First-principles data

1. Fe9Ti7O24 (P1), (110) surface: r²SCAN+U surface energy 0.82 J/m²
2. Cu₂InSe₃ (Cc), (110) surface plane: r²SCAN+rVV10 surface energy 0.60 J/m²
3. Ni₅Pd (Cmmm): DFT-r2SCAN largest atomic moment 0.86 μB, magnetisation 0.71 T, size of the spin polarisation at Fermi level 77 %, lead of parallel spins over the best other order 82 meV per magnetic atom
4. ErMn₂Ge₂ (I4/mmm): vdW-DF-cx (remark: 4f moments left out) largest atomic moment 2.05 μB, magnetisation 0.00 T, size of the spin polarisation at Fermi level 0.00 %, lead of parallel spins over the best other order -17 meV per magnetic atom [measured: ordered moment = 7.7 μB (for Er)]
5. TlBi₁₆Mg₇O₄₈ (Fmmm), (010) surface plane: DFT-PBEsol surface energy 0.87 J/m²
6. K₂U₇O₂₂ (Pbam): DFT-r2SCAN density 7.00 g/cm³, energy above competing phases 9 meV/atom, cohesive energy 6.48 eV/atom
7. Mn₆Co₆Ga₃Ge (R-3m): DFT-r2SCAN volume 12.1 Å³ per atom
8. LiBiBr₄ (P2/c): DFT-HSE06 theoretical band gap 3.53 eV
9. LaCdAsO (P4/nmm), (103) surface plane: r²SCAN+rVV10 (remark: may be polar) surface energy 1.01 J/m²
10. La3Ga5HfO14 (P321): DFT-HSE06 theoretical least direct gap 5.61 eV
11. ordered Sn₀.₂₅Ge₀.₇₅ (P-4m2): DFT-PBEsol theoretical band gap 0.00 eV
12. Li₂AgGa₂ (R-3m), (01-12) surface plane: DFT-r2SCAN surface energy 0.71 J/m²
13. Nd2Bi (I4/mmm), (112) surface: r²SCAN+rVV10 surface energy 0.94 J/m²
14. LiZnInF₆ (P321): DFT-HSE06 theoretical band gap 6.61 eV
15. Cs₃Eu₄YbMo₈O₃₂ (P1): DFT-r2SCAN (remark: the magnetic order is undecided) net magnetic moment 0.52 μB per atom
16. Hf₃GeN (Cmcm): DFT-PBEsol density 13.06 g/cm³, energy above competing phases -31 meV/atom, states at Fermi level 0.40 per eV per atom
17. Zn₁₆Hf₇MoO₃₂ (C2/m): r²SCANh theoretical band gap 1.77 eV
18. Na₂ZrI₆ (R-3): r²SCAN+rVV10 bulk modulus 13 GPa
19. Hf₈CN₄ (R-3m): DFT-r2SCAN shear modulus 104 GPa, Young's modulus 267 GPa
20. orthorhombic lanthanum yttrium oxide (Pnma): DD-r²SCANH with spin-orbit coupling excess of the least direct gap over the band gap by DD-r2SCANH 0.02 eV
21. hexagonal yttrium oxysulfide (P-3m1): G0W0 from r²SCAN theoretical band gap by G0W0 4.91 eV [measured: band gap = 4.6 eV]
22. cubic perovskite lanthanum aluminate, neutral oxygen vacancy: DFT-HSE06 change of the net moment by a vacancy 0.00 μB
23. alpha-Y₂TiO₅: the study of doping limits (r²SCAN, against HSE06's band edges) n-type doping limit below the conduction-band bottom 0.03 eV, p-type doping limit above the valence-band top 1.39 eV
24. barium monoferrite (BaFe₂O₄) (Cmc2₁): DFT-HSE06 largest atomic moment 3.70 μB, magnetisation 0.00 T, lead of parallel spins over the best other order -307 meV per magnetic atom [measured: ordered moment = 4.58 μB (for Fe)]
25. Ti6Ge5 (Ibam), (011) surface: DFT-r2SCAN surface energy 1.69 J/m²
26. Ba₃Fe₂O₆ (P2₁/c): DFT-r2SCAN mean surface energy of the equilibrium shape 0.53 J/m², share of the equilibrium shape on its main form of face 41 %, flatness of the equilibrium shape 1.436, elongation of the equilibrium shape 1.09, sphericity of the equilibrium shape 0.86, formation energy of a 5 nm particle -2.308 eV per atom
27. Bi₂₄RuAs₇S₄₈ (P1): r²SCAN+rVV10 density 5.90 g/cm³, energy above competing phases 66 meV/atom, cohesive energy 3.30 eV/atom
28. Y₂BiO₂ (I4/mmm), (102) surface plane: DFT-r2SCAN work function 3.60 eV
29. Ag₃ZrTe₄ (P-43m), neutral zirconium vacancy: r²SCAN+rVV10 change of the net moment by a vacancy 0.00 μB
30. Ag₈Al₇MoO₁₆ (P-3m1): DFT-r2SCAN bulk modulus 168 GPa
31. boron nitride (BN) (F-43m), zinc substitutional on boron: the study of a defect (r²SCAN, against HSE06's band edges) defect's formation energy in mid-gap, under the growth that favours it 4.39 eV
32. CaLaBi (I4/mmm): DFT-r2SCAN net magnetic moment 0.00 μB per atom